Computed values

PBEsol predicts that Li2TaNbO6 (space group Fm-3m) has a volume of 12.1 Å³ per atom. PET-MAD-S 1.6 (machine-learned potential) gives K2Au4CdS4 (space group Ibam, No. 72) (biaxially strained by +1.5% in the (010) plane) a volume of 25.3 Å³ per atom. When unstrained K2Au4CdS4 (Ibam) is measured, the volume is 24.60 Å³/atom (diffraction). PET-MAD-S 1.6 (machine-learned potential) gives ordered CdS0.5Se0.5 (space group P3m1, No. 156) a volume of 27.0 Å³ per atom. PBE gives SrPbTi2O6 (space group P4/mmm, No. 123) (biaxially strained by -0.75% in the (001) plane) a volume of 12.2 Å³ per atom. MACE-MPA-0 (machine-learned potential) predicts that smithsonite (zinc carbonate) (external pressure of 5 GPa) has a volume of 9.5 Å³ per atom. Experimentally, ZnCO3 (R-3c) at ambient pressure has a volume of 9.39 Å³/atom (diffraction). PBE+U gives tetragonal PTO a volume of 14.1 Å³ per atom. As measured, it has a volume of 12.62 Å³/atom (298 K, diffraction). GFN1-xTB (tight binding) gives fcc ruthenium metal a volume of 14.1 Å³ per atom. In the lab, Ru (P63/mmc) shows a volume of 13.57 Å³/atom (diffraction). GFN1-xTB (tight binding) gives ordered Zr0.25Ti0.75O2 (space group C222, No. 21) (biaxially strained by +2.4% in the (010) plane) a volume of 11.0 Å³ per atom. r2SCAN gives β-Zr2N2S a volume of 14.6 Å³ per atom. Experiment gives it a volume of 14.47 Å³/atom (diffraction). PBE gives YPbPS (space group P4/mmm) (-3% biaxial strain in the (001) plane) a volume of 23.4 Å³ per atom. SevenNet-0 (machine-learned potential) predicts that ordered W0.5Mo0.5O3 (space group P2_1, No. 4) (uniaxially strained by +0.75% along [100]) has a volume of 14.5 Å³ per atom. PBE gives rocksalt barium selenide a volume of 37.2 Å³ per atom. In the lab, it shows a volume of 35.94 Å³/atom (diffraction). PBEsol gives Co6Pd (space group C2/m) (-2.4% biaxial strain in the (001) plane) a volume of 10.8 Å³ per atom. r2SCAN gives Pb3Sn (space group P-4m2) a volume of 40.3 Å³ per atom. MACE-MPA-0 (machine-learned potential) gives Co2Pt2PbGe (space group P-6m2) a volume of 16.1 Å³ per atom. PET-OMat-S (machine-learned potential) predicts that chalcopyrite ZnSnAs2 (space group I-42d) has a volume of 26.3 Å³ per atom. Experimentally, it has a volume of 25.04 Å³/atom (diffraction). PBEsol predicts that ordered Sn0.25Si0.75 (space group R3m, No. 160) has a volume of 23.3 Å³ per atom. LDA gives NaAlSi (space group P4/nmm, No. 129) (biaxially strained by +2.25% in the (001) plane) a volume of 20.4 Å³ per atom. Measurements on unstrained NaAlSi (P4/nmm) find a volume of 21.03 Å³/atom (diffraction). PBE gives cassiterite (stannic oxide) a volume of 12.6 Å³ per atom. In the lab, SnO2 (P42/mnm) shows a volume of 11.91 Å³/atom (diffraction). PBE+U predicts that NaAlV3O8 (space group Cm, No. 8) has a volume of 10.9 Å³ per atom. PBEsol predicts that KYPdO3 (space group Imm2, No. 44) has a volume of 13.7 Å³ per atom. PBE+D3(BJ) predicts that tetragonal silver(I) iodide has a volume of 30.1 Å³ per atom. As measured, AgI (P6mm) has a volume of 34.45 Å³/atom (diffraction). PBE predicts that NdFe4Al8 (space group I4/mmm) has a volume of 14.9 Å³ per atom. PBEsol gives Zr3Mo2AlN6 (space group P3m1, No. 156) (uniaxially strained by -3% along [0001]) a volume of 10.6 Å³ per atom.